{"compound": "rhombohedral TiVN2", "space_group": "R-3m", "system": "-2.4% uniaxial strain along [11-20]", "method": "GFN1-xTB (tight binding)", "volume per atom [Å³ per atom]": 8.3}
{"compound": "A15 Mo3Pt", "system": "at 10 GPa", "method": "EAM (force field)", "volume per atom [Å³ per atom]": 15.5, "expt.": "Mo3Pt (Pm-3n) at ambient pressure: volume = 15.50 Å³/atom (diffraction)"}
{"compound": "tetragonal Al2PSb", "space_group": "I-42d", "method": "hybrid DFT (HSE06)", "volume per atom [Å³ per atom]": 24.5}
{"compound": "RbKCl2F12", "space_group": "R-3", "system": "+1% biaxial strain in the (11-20) plane", "method": "DFT (r2SCAN)", "volume per atom [Å³ per atom]": 14.6}
{"compound": "tetragonal HfCo2Ni2In3", "space_group": "P-4m2", "method": "DFT (r2SCAN)", "volume per atom [Å³ per atom]": 15.4}
{"compound": "HfIrCu", "space_group": "Cmcm", "method": "OFR2", "volume per atom [Å³ per atom]": 15.8}
{"compound": "rhombohedral Sn4Ge5Si5", "space_group": "R3m", "system": "+2% biaxial strain in the (0001) plane", "method": "DFT (r2SCAN)", "volume per atom [Å³ per atom]": 25.9}
{"compound": "Nb2WTa5", "space_group": "Imm2", "method": "DFT (r2SCAN)", "volume per atom [Å³ per atom]": 17.7}